compound; space group; case; functional; remark; result; measured
PbSiO4; F-43m; -; SevenNet-0 (machine-learned potential); -; "shear modulus (VRH average) 11.72 GPa; VRH-averaged elastic modulus E 32.92 GPa; elastic stiffness constant C11 65.43 GPa; elastic stiffness constant C12 53.19 GPa; elastic stiffness constant C44 18.08 GPa; ν_VRH 0.404"; -
Y2InSc2N5; R-3m; -; PET-OMat-S (machine-learned potential); -; "shear modulus (VRH average) 108.6 GPa; VRH-averaged elastic modulus E 268.2 GPa; elastic stiffness constant C11 333.4 GPa; elastic stiffness constant C12 102.1 GPa; elastic stiffness constant C13 79.25 GPa; elastic stiffness constant C33 331.9 GPa"; -
AsScSeTe2; R3m; -; PET-OMAD-S+D3(BJ) (machine-learned potential); -; "shear modulus (VRH average) 35.10 GPa; VRH-averaged elastic modulus E 88.19 GPa; elastic stiffness constant C11 96.27 GPa; elastic stiffness constant C12 29.55 GPa; elastic stiffness constant C13 47.62 GPa; elastic stiffness constant C33 105.5 GPa"; -
TaSiC2; R3m; -; PET-OMAD-S (machine-learned potential); -; "shear modulus (VRH average) 88.40 GPa; VRH-averaged elastic modulus E 231.9 GPa; elastic stiffness constant C11 360.1 GPa; elastic stiffness constant C12 110.7 GPa; elastic stiffness constant C13 129.8 GPa; elastic stiffness constant C33 388.1 GPa"; -
NbHfO4; Pc; -; MACE-MPA-0 (machine-learned potential); -; "shear modulus (VRH average) 85.54 GPa; VRH-averaged elastic modulus E 226.9 GPa; ν_VRH 0.326; polycrystalline P-wave velocity 6.284 km s⁻¹; aggregate shear-wave velocity VS 3.191 km s⁻¹; elastic-constant Debye temperature TD 478.0 K"; -
ordered Ba0.5Sr0.5F2; Imma; -; SevenNet-0+D3(BJ) (machine-learned potential); -; "shear modulus (VRH average) 24.82 GPa; VRH-averaged elastic modulus E 65.41 GPa; highest Γ-point phonon frequency of the simulation cell 331.2 cm⁻¹; relative energy vs. R-3m ordering -0.330 meV per atom; ν_VRH 0.318; polycrystalline P-wave velocity 4.544 km s⁻¹"; -
AlSb; Pa-3; -; r2SCAN+D3(BJ); -; "shear modulus (VRH average) 37.55 GPa; VRH-averaged elastic modulus E 92.38 GPa; elastic stiffness constant C11 104.7 GPa; elastic stiffness constant C12 33.17 GPa; elastic stiffness constant C44 38.80 GPa"; AlSb (zincblende, F-43m): shear modulus = 31.1 GPa (isotropic polycrystal average), Young's modulus = 79.4 GPa (isotropic polycrystal average)
Ga3PAs2; I-4m2; -; MACE-MPA-0 (machine-learned potential); -; "shear modulus (VRH average) 38.42 GPa; VRH-averaged elastic modulus E 97.73 GPa; elastic stiffness constant C11 130.7 GPa; elastic stiffness constant C12 32.54 GPa; elastic stiffness constant C13 54.03 GPa; elastic stiffness constant C33 100.2 GPa"; -
MoWCa2O8; C2; -; PET-MAD-S 1.6+D3(BJ) (machine-learned potential); -; "shear modulus (VRH average) 33.23 GPa; VRH-averaged elastic modulus E 87.33 GPa; ν_VRH 0.314; polycrystalline P-wave velocity 4.940 km s⁻¹; aggregate shear-wave velocity VS 2.572 km s⁻¹; elastic-constant Debye temperature TD 360.4 K"; -
OsTeSe; Pmn21; on the lattice of FeTeSe; PBEsol; -; "shear modulus (VRH average) 94.12 GPa; VRH-averaged elastic modulus E 251.5 GPa; ν_VRH 0.336; polycrystalline P-wave velocity 5.604 km s⁻¹; aggregate shear-wave velocity VS 2.786 km s⁻¹"; -
TaNb7C8; P2/m; -; MACE-MPA-0 (machine-learned potential); -; "shear modulus (VRH average) 181.9 GPa; VRH-averaged elastic modulus E 463.3 GPa"; -
GaScO3; R32; -; MACE-MPA-0 (machine-learned potential); -; "shear modulus (VRH average) 76.43 GPa; VRH-averaged elastic modulus E 200.5 GPa; elastic stiffness constant C11 304.9 GPa; elastic stiffness constant C12 140.8 GPa; elastic stiffness constant C13 112.0 GPa; elastic stiffness constant C33 264.6 GPa"; -
TiCu; Pm-3m; on the lattice of ScCu; PBE; -; "shear modulus (VRH average) 27.14 GPa; VRH-averaged elastic modulus E 70.15 GPa; elastic stiffness constant C11 75.57 GPa; elastic stiffness constant C12 46.66 GPa; elastic stiffness constant C44 41.33 GPa; largest atomic spin magnetic moment 0.578 Bohr magnetons"; unstrained TiCu (amorphous): Young's modulus = 98.1 GPa
PdPtNiFe9; Pm; -; PET-OMat-S (machine-learned potential); -; "shear modulus (VRH average) 42.76 GPa; VRH-averaged elastic modulus E 116.6 GPa; ν_VRH 0.363; polycrystalline P-wave velocity 4.565 km s⁻¹; aggregate shear-wave velocity VS 2.116 km s⁻¹; elastic-constant Debye temperature TD 305.8 K"; -
FeSrBaH6; F-43m; -; SevenNet-0 (machine-learned potential); -; "shear modulus (VRH average) 14.59 GPa; VRH-averaged elastic modulus E 38.28 GPa; elastic stiffness constant C11 59.76 GPa; elastic stiffness constant C12 20.91 GPa; elastic stiffness constant C44 12.04 GPa"; -
TiRuNiAl; P4mm; -; PET-OMat-S (machine-learned potential); -; "shear modulus (VRH average) 87.90 GPa; VRH-averaged elastic modulus E 226.3 GPa; elastic stiffness constant C11 289.2 GPa; elastic stiffness constant C12 126.9 GPa; elastic stiffness constant C13 114.3 GPa; elastic stiffness constant C33 308.9 GPa"; -
wurtzite Si0.5Ge0.5; -; -; PET-MAD-S 1.6 (machine-learned potential); -; "shear modulus (VRH average) 49.00 GPa; VRH-averaged elastic modulus E 122.1 GPa; energy relative to the P3m1 phase 18.43 meV per atom; ν_VRH 0.246; Vickers hardness HV from an empirical formula 7.399 GPa; polycrystalline P-wave velocity 6.104 km s⁻¹"; -
hexagonal boron nitride; -; -; GFN1-xTB (tight binding); -; "shear modulus (VRH average) 79.68 GPa; VRH-averaged elastic modulus E 197.6 GPa; energy relative to the R3m phase -0.32 meV per atom"; "Young's modulus = 33.9 GPa (hexagonal, ceramic, 297 K, hot-pressed, 97% BN, perpendicular to molding pressure); BN (cubic (c-BN), F-43m): shear modulus = 405 GPa"
ZrSiC2; P3m1; -; PET-MAD-S 1.6 (machine-learned potential); -; "shear modulus (VRH average) 70.48 GPa; VRH-averaged elastic modulus E 185.0 GPa; elastic stiffness constant C11 300.2 GPa; elastic stiffness constant C12 81.99 GPa; elastic stiffness constant C13 86.90 GPa; elastic stiffness constant C33 377.7 GPa"; -
ordered InTe0.5Se0.5; P63mc; -; rev-vdW-DF2; -; "shear modulus (VRH average) 12.16 GPa; VRH-averaged elastic modulus E 31.01 GPa; elastic stiffness constant C11 52.49 GPa; elastic stiffness constant C12 16.54 GPa; elastic stiffness constant C13 10.95 GPa; elastic stiffness constant C33 32.36 GPa"; -
MoTiS5; Pmn21; -; PET-MAD-S 1.6 (machine-learned potential); doubtful: it relaxed to a cell whose proportions differ from the given one's by over 8%; "shear modulus (VRH average) 11.82 GPa; VRH-averaged elastic modulus E 30.76 GPa"; -
Zn2Pt; Fm-3m; -; PET-OMat-S (machine-learned potential); -; "shear modulus (VRH average) 15.58 GPa; VRH-averaged elastic modulus E 44.34 GPa; elastic stiffness constant C11 114.4 GPa; elastic stiffness constant C12 86.80 GPa; elastic stiffness constant C44 16.88 GPa"; -
ordered Hg0.5Zn0.5S; P63mc; -; MACE-MPA-0+D3(BJ) (machine-learned potential); -; "shear modulus (VRH average) 21.15 GPa; VRH-averaged elastic modulus E 57.41 GPa; elastic stiffness constant C11 92.00 GPa; elastic stiffness constant C12 54.57 GPa; elastic stiffness constant C13 47.25 GPa; elastic stiffness constant C33 122.4 GPa"; -
Ga2TeSe; R3m; -; PBE+D3(BJ); -; "shear modulus (VRH average) 18.81 GPa; VRH-averaged elastic modulus E 46.34 GPa; elastic stiffness constant C11 81.02 GPa; elastic stiffness constant C12 20.04 GPa; elastic stiffness constant C13 11.75 GPa"; -
ordered W0.5Mo0.5Zn6; R-3m; -; MACE-MPA-0 (machine-learned potential); -; "shear modulus (VRH average) 62.44 GPa; VRH-averaged elastic modulus E 161.5 GPa; elastic stiffness constant C11 224.8 GPa; elastic stiffness constant C12 89.69 GPa; elastic stiffness constant C13 77.09 GPa; elastic stiffness constant C33 236.9 GPa"; -
InGa2N2Sb; Imm2; -; PET-OMat-S (machine-learned potential); -; "shear modulus (VRH average) 38.13 GPa; VRH-averaged elastic modulus E 98.31 GPa; ν_VRH 0.289; polycrystalline P-wave velocity 4.517 km s⁻¹; aggregate shear-wave velocity VS 2.461 km s⁻¹; elastic-constant Debye temperature TD 313.2 K"; -
ordered Ta0.25Nb0.75C; P-6m2; -; MACE-MPA-0 (machine-learned potential); -; "shear modulus (VRH average) 75.64 GPa; VRH-averaged elastic modulus E 209.7 GPa; ν_VRH 0.386; polycrystalline P-wave velocity 7.135 km s⁻¹; aggregate shear-wave velocity VS 3.072 km s⁻¹; elastic-constant Debye temperature TD 437.8 K"; -
TiMo3; Pm-3n; -; EAM (force field); -; "shear modulus (VRH average) 110.3 GPa; VRH-averaged elastic modulus E 284.7 GPa; elastic stiffness constant C11 417.9 GPa; elastic stiffness constant C12 131.7 GPa; elastic stiffness constant C44 92.53 GPa; ν_VRH 0.291"; -
YCu; Pm-3m; -; PET-OMat-S (machine-learned potential); -; "shear modulus (VRH average) 33.60 GPa; VRH-averaged elastic modulus E 86.85 GPa; elastic stiffness constant C11 110.9 GPa; elastic stiffness constant C12 49.16 GPa; elastic stiffness constant C44 35.55 GPa; ν_VRH 0.292"; C11 = 116 GPa, C12 = 48.4 GPa (300 K, experiment quoted from Morris et al. 2004), C44 = 31.9 GPa, Poisson's ratio = 0.3 (from measured elastic constants)
NiMo2TiSi4; Pm; -; SevenNet-0 (machine-learned potential); doubtful: it relaxed to a cell whose proportions differ from the given one's by over 8%; "shear modulus (VRH average) 32.33 GPa; VRH-averaged elastic modulus E 91.39 GPa"; -
ordered Hf0.4Zr0.6N; R-3m; -; PET-MAD-S 1.6 (machine-learned potential); -; "shear modulus (VRH average) 131.2 GPa; VRH-averaged elastic modulus E 327.0 GPa; elastic stiffness constant C11 379.8 GPa; elastic stiffness constant C12 113.6 GPa; elastic stiffness constant C13 150.6 GPa; elastic stiffness constant C33 341.1 GPa"; -
Ni3Pt3Si2; Pmmm; -; PET-OMat-S (machine-learned potential); -; "shear modulus (VRH average) 83.50 GPa; VRH-averaged elastic modulus E 222.4 GPa"; -